Calculated properties

TiIr4Ge3 [I4/mmm]; HSE06 hybrid DFT; density of states within about 0.2 eV of the Fermi level 0.529 states/eV per atom
RhCu [I41/amd]; DFT (PBEsol); volume 13 Å³/atom
Fe5Mn3 [I4/mmm]; DFT (PBEsol) (remark: without LO-TO splitting); top optical phonon 309 cm-1
Pt2Ni3Pb4 [P3m1], ε_biax = -1.5% in the (0001) plane; SevenNet-0 (machine-learned potential); energy relative to the unstrained cell 4.052 meV/atom; mean in-plane stress, positive in tension -2.200 GPa
ordered Mg0.25Hg0.25Zn0.5Te [Ama2]; PET-OMAD-S+D3(BJ) (machine-learned potential); shear modulus (Hill average) 15.63 GPa; Young's modulus (Hill average) 42.25 GPa; highest zone-centre vibration of the computed cell 271.1 cm⁻¹; energy relative to the I-42m order 1.778 meV/atom; Poisson's ratio (Hill average) 0.351; longitudinal speed of sound in a polycrystal 3.358 km/s
MoRu2Co [Pmm2]; SevenNet-l3i5 (machine-learned potential); energy of formation 0.0 eV/atom
Pd3Cu3Au2 [Cmmm], ε_biax = -1% in the (001) plane; HSE06 hybrid DFT; density of states within about 0.2 eV of the Fermi level 0.257 states/eV per atom
titanium diselenide [Pbcn]; r2SCAN meta-GGA; volume 22 Å³/atom; vs experimental value: TiSe2 (P-3m1): volume = 21.80 Å³/atom (diffraction)
Pt3Cu3Al2 [Pmmm]; DFT (PBEsol); bulk modulus 202 GPa
Sc5RhAu4 [P4/mmm]; PET-OMat-S (machine-learned potential); volume 19 Å³/atom
Ni6ZnSn [P-6m2]; r2SCAN meta-GGA; energy of formation -0.1 eV/atom
Ta2HfSiC4 [P3m1]; DFT-LDA; density of states within about 0.2 eV of the Fermi level 0.342 states/eV per atom
CsHgScF6 [P312]; DFT (PBEsol); energy of formation -2.9 eV/atom
WHfTe4 [Cm]; r2SCAN+rVV10; mean distance from the Hf site to its 8 nearest neighbours 2.933 Å
Ni2InBi3 [Amm2]; SOGGA; density of states within about 0.2 eV of the Fermi level 0.601 states/eV per atom
Mg2Zn4Se5Te [Cm]; GLLB-SC; hole mass (harmonic mean over directions) 0.394 m_e